Simulation summary

β-K2CrO4
functional: r2SCAN+rVV10
low-frequency dielectric constant: 6.5
observed: static permittivity = 7.3 (298 K, at 60 MHz)

wolframite-type NiWO4
functional: PBE+D3
low-frequency dielectric constant: 19.6
observed: static permittivity = 19.7 (298 K, eps33, at 5-500 kHz)

åkermanite (Ca2MgSi2O7)
functional: r2SCANh
low-frequency dielectric constant: 10.4
observed: static permittivity = 11.83 (in the basal plane, two-terminal capacitance at 1 MHz)

chalcopyrite ZnSnAs2
functional: HSE06+D3
low-frequency dielectric constant: 13.5
observed: static permittivity = 15.6 (300 K)

NaBa4Sb3O12 (Im-3m)
functional: B3LYP
low-frequency dielectric constant: 33.7
observed: static permittivity = 14.8 (cubic, at 1 MHz)

ZnCr2O4 (Fd-3m)
functional: revPBE+D3
low-frequency dielectric constant: 11.1

Ba3MgTa2O9 (P-3m1)
functional: PBEsol
low-frequency dielectric constant: 30.6
observed: static permittivity = 25.2 (complex perovskite, ceramic, at microwave frequency, reverse microemulsion powder route)

BaMgF4 (Cmc21)
functional: PBEsol
low-frequency dielectric constant: 12.0
observed: BaMgF4 (Cmc21): static permittivity = 10 (film)

PbCuAsS3 (Pmn21)
functional: PBE+D3
low-frequency dielectric constant: 22.5
observed: static permittivity = 40 (seligmannite, 295 K, at 2 GHz)

Na2WO4 (Fd-3m)
functional: PBE
low-frequency dielectric constant: 6.4
observed: static permittivity = 5.6 (powder, microwave dielectric measurement at 13.1 GHz)

BaNd2CuO5 (P4/mbm)
functional: revPBE+D3
low-frequency dielectric constant: 23.2
observed: static permittivity = 17.6 (ceramic, microwave frequency (GHz))

Ca2AlNbO6 (P21/c)
functional: revPBE
low-frequency dielectric constant: 29.9
observed: static permittivity = 27 (ceramic, at 7.02 GHz)

rock-salt CaO
functional: r2SCAN+D4
low-frequency dielectric constant: 13.8
observed: static permittivity = 11.1 (infrared dielectric response)

BiMg2VO6 (Pnma)
functional: LDA
low-frequency dielectric constant: 13.1

BN (F-43m)
functional: HSE06+D3
low-frequency dielectric constant: 6.6
observed: static permittivity = 7.1 (300 K, infrared reflectivity)

BaTm2ZnO5 (Pnma)
functional: LDA
low-frequency dielectric constant: 18.0
observed: static permittivity = 16.1 (at 9.9 GHz)